Computed values

Calculations on chalcostibite CuSbS2 [Pnma, orthorhombic] (uniaxially strained by +3% along [100]) with DFT-r2SCAN (remark: without LO-TO splitting) yield a top zone-centre optical mode of 335 cm⁻¹. Experiment gives CuSbS2 (chalcostibite, Pnma) a highest zone-centre phonon of 335 cm⁻¹ (film, Raman). With DFT-r2SCAN, we obtain for half-Heusler ZrPtSn (uniaxially strained by +1.5% along [001]) (remark: without LO-TO splitting) a top zone-centre optical mode of 192 cm⁻¹.